First-principles data

When monoclinic SSeZr (#11) is calculated with DFT-LDA, the average volume per atom is 22.3 Å3/atom.
We ran HISS+SOC on Rb2AuH5 (I4mm) (+3.6% biaxial strain in the (001) plane, other dimensions held) and found that its softest optical mode frequency at q = 0 (negative if unstable) is 55.88 cm^-1.
We ran HISS on monoclinic strontium nitride (SrN) (#12) and found that its average volume per atom is 21.5 Å3/atom.
We ran EAM (force field) on orthorhombic TaW5 intermetallic (#65) (at 1.5 GPa) and found that its softest optical mode frequency at q = 0 (negative if unstable) is 122.9 cm^-1.
When Tl6WO12 (R-3) is calculated with PET-OMAD-S (machine-learned potential), the average volume per atom is 13.6 Å3/atom.
When 2H-CuO2Sc (#194) is calculated with GGA-PBEsol, the formation energy from the elements is -2.44 eV/atom.
When cubic MoPdNi4 intermetallic (#216) is calculated with PET-OMat-S (machine-learned potential), the Hill shear modulus is 104.9 GPa, the aggregate Young's modulus Y (VRH) is 270.9 GPa, the C11 is 333.9 GPa, the C12 is 157.1 GPa, the C44 is 117.6 GPa and the ν (Hill average) is 0.291.
We ran r²SCAN+D3(BJ)-ATM on hexagonal BBaCdFO3 (#174) and found that its softest optical mode frequency at q = 0 (negative if unstable) is 82.75 cm^-1, its mean clamped-ion dielectric constant is 2.995, its long-wavelength index of refraction (isotropic average) is 1.731 and its optical anisotropy Δn (n_e − n_o) is -0.058.
When tetragonal Pd3CuIn2 intermetallic (#123) is calculated with HSE06 hybrid DFT, the formation energy from the elements is -0.59 eV/atom.
When ZrTaC (R3m) is calculated with HSE06 hybrid DFT, the calculated bandgap energy is 0.00 eV.
When trigonal S2Se2SnV (#164) (+2% biaxial strain in the (0001) plane) is calculated with rVV10, the average DOS within approximately ±0.2 eV of the Fermi level is 0.418 states/eV per atom, the spin polarization near the Fermi level is 78.10 %, the largest atomic spin magnetic moment is 1.286 Bohr magnetons, the strain energy per atom is 6.650 meV per atom and the avg. in-plane stress (+ = tension) is 2.165 GPa.
When Al5As2P3 (R3m) is calculated with SG4, the directionally averaged hole effective mass (harmonic mean) is 0.343 m_e.
We ran HSE12s+SOC on trigonal Ag3CuAl2 intermetallic (#156) and found that its average DOS within approximately ±0.2 eV of the Fermi level is 0.219 states/eV per atom.
We ran r2SCAN meta-GGA on monoclinic As2Ca2CdMgSb2Sr2 (#8) and found that its average volume per atom is 29.6 Å3/atom.
We ran MN15-L on Pb5SSe3Te (I4mm) (-2.25% uniaxial strain along [001]) and found that its calculated E_g^dir is 0.485 eV.
When tetragonal niobium germanide (NbGe2) (#139) is calculated with GGA-PBEsol (remark: without LO-TO splitting), the ω_max(Γ) is 220 cm^-1.
We ran HSE06 hybrid DFT on hexagonal HfGa2 intermetallic (#191) and found that its average volume per atom is 17.4 Å3/atom. In experiments on HfGa2 (I41/amd), the volume is 17.36 Å³/atom (diffraction).
We ran DFT-LDA on Li3TlI4 (Cmmm) and found that its low-frequency dielectric constant is 39.2.
When monoclinic niobium vanadium nitride (Nb2V4N3) (#5) is calculated with GGA-PBEsol, the average DOS within approximately ±0.2 eV of the Fermi level is 0.538 states/eV per atom.
When orthorhombic indium aluminum phosphide (InAl5P6) (#21) is calculated with DFT-LDA (remark: doubtful: it includes the strain energy of another functional's geometry), the formation energy from the elements is -0.54 eV/atom.
We ran PET-OMat-S (machine-learned potential) on TiIrGe (P-6m2) (-0.75% uniaxial strain along [0001]) and found that its average volume per atom is 15.2 Å3/atom.
When tetragonal Rh5Ni intermetallic (#123) is calculated with r2SCAN meta-GGA, the average DOS within approximately ±0.4 eV of the Fermi level is 1.426 states/eV per atom and the highest phonon frequency at q = 0 for the cell used in the calculation is 254.7 cm^-1.
When orthorhombic O4SbSc (#65) (-3% biaxial strain in the (010) plane) is calculated with WC, the strain energy per atom is 41.55 meV per atom and the avg. in-plane stress (+ = tension) is -19.75 GPa.
When SnSiGe2 (Pm) (+1% uniaxial strain along [010]) is calculated with r2SCAN meta-GGA, the unit-cell parameter a is 7.138 Å, the cell parameter along the b axis is 4.174 Å, the length of lattice vector c is 7.151 Å, the mass per unit volume is 4.822 g/cm3, the avg. NN distance r_NN is 2.458 Å and the shortest bond length from Si to its first coordination sphere is 2.393 Å.
When hexagonal lanthanum platinum palladium phosphide (La2PtPdP2) (#187) (-2% biaxial strain in the (0001) plane) is calculated with DFT-LDA, the average DOS within approximately ±0.2 eV of the Fermi level is 0.478 states/eV per atom and the avg. in-plane stress (+ = tension) is -5.186 GPa.
We ran vdW-DF2 on cubic NbAl intermetallic (#227) (remark: without LO-TO splitting) and found that its ω_max(Γ) is 275 cm^-1.
We ran GGA-PBEsol on rhombohedral lithium iridium oxide (LiIrO2) (#166) and found that its C13 is 60.64 GPa, its C33 is 148.5 GPa, its C44 is 13.00 GPa and its ν (Hill average) is 0.378.
When tetragonal GeSiW (#107) is calculated with GGA-PBEsol, the Debye temperature Θ_D from the average sound velocity is 525.3 K.
When Rb2La2SSe3 (P3m1) is calculated with GGA-PBEsol, the average volume per atom is 32.1 Å3/atom.
When orthorhombic indium gallium aluminum phosphide (In3Ga2AlP6) (#21) is calculated with WC, the formation energy from the elements is -0.31 eV/atom.
We ran r2SCAN meta-GGA on ZrNi2Cu (P4/mmm) and found that its average volume per atom is 13.6 Å3/atom.
We ran MACE-MPA-0 (machine-learned potential) on monoclinic cesium silver cadmium oxide (CsAgCdO2) (#12) (on the lattice of CsNaCdO2) and found that its softest optical mode frequency at q = 0 (negative if unstable) is 27.79 cm^-1.